First-principles data

When MnCl2 (scacchite, R-3m) is measured, the density is 2.977 g/cm³ (298 K, specific gravity). MnCl2 in C2/m was studied in rev-vdW-DF2, where its lattice constant a equals 6.307 Å, its lattice constant b equals 3.648 Å, its lattice constant c equals 5.774 Å, its density equals 3.146 g/cm³, its mean distance to the nearest neighbour equals 2.522 Å and its β of the conventional cell equals 90.18 °.
In the lab, ZrTiO4 (alloy, Pbcn) shows a band gap of 3.65 eV (diffuse reflectance at room temperature). ZrTiO4 in P-4m2 was studied in DFT-PBE, where its calculated smallest direct gap equals 2.433 eV.
Within DFT-PBE, CoNiSi4 in R-3m (-2.4% biaxial strain parallel to (11-20), zero out-of-plane strain) is found to have a mean distance to the nearest neighbour of 2.257 Å, a shortest distance from Si to its first shell of neighbours of 2.224 Å and a longest distance from Si to its first shell of neighbours of 2.661 Å.
Experimentally, unstrained HfO2 (P21/c) has a highest zone-centre phonon of 773 cm⁻¹ (Raman scattering). Within DFT-PBEsol, t-HfO2 (+1.6% [100] uniaxial strain) (remark: without LO-TO splitting) is found to have a highest zone-center phonon of 660 cm⁻¹.
In the lab, NaZnF3 (Pnma) shows a volume of 11.72 Å³/atom (293 K, diffraction). Within CHGNet 0.3.0 (machine-learned potential), perovskite NaZnF3 is found to have a volume of 12.2 Å³ per atom.
Within DFT (LDA), Li3Fe3PdO8 in R-3m (+1.6% biaxial strain parallel to (0001), zero out-of-plane strain) is found to have a density of states within about 0.4 eV of the Fermi level of 0.606 states/eV per atom, a spin polarisation near the Fermi level of -10.06 % and a largest spin moment on one atom of 3.824 μB.
Within DFT-PBE, Mg4Sn3SiP8 in P3m1 is found to have a shear modulus (Hill average) of 21.70 GPa, a Young's modulus (Hill average) of 57.33 GPa, an elastic constant C11 of 86.70 GPa, an elastic constant C12 of 46.73 GPa, an elastic constant C13 of 28.77 GPa and an elastic constant C33 of 98.15 GPa.
Within DFT-r2SCAN, Ruddlesden–Popper Ba3Sn2O7 is found to have a volume of 15.5 Å³ per atom.
A sheet of Sb2Te3 was studied in optB88-vdW, where its calculated band gap equals 0.72 eV.
When Na2S (Fm-3m) is measured, the formation enthalpy is -365 kJ/mol (298 K, thermochemical tables). Na2S in P6_3/mmc was studied in DFT-PBEsol (remark: doubtful: it includes the strain energy of another functional's geometry), where its formation energy equals -0.98 eV per atom.
Experiment gives MgTiO3 (R-3) a bulk modulus of 161 GPa (single crystal, high-pressure single-crystal X-ray diffraction). Within rigid-ion Morse (force field), ilmenite-type MgTiO3 is found to have a bulk modulus of 165 GPa.
Within PET-OMat-S (machine-learned potential), Cd5S4Se in I4/mmm is found to have a shear modulus (Hill average) of 32.88 GPa, a Young's modulus (Hill average) of 85.05 GPa, an elastic constant C11 of 111.3 GPa, an elastic constant C12 of 48.10 GPa, an elastic constant C13 of 45.50 GPa and an elastic constant C33 of 116.4 GPa.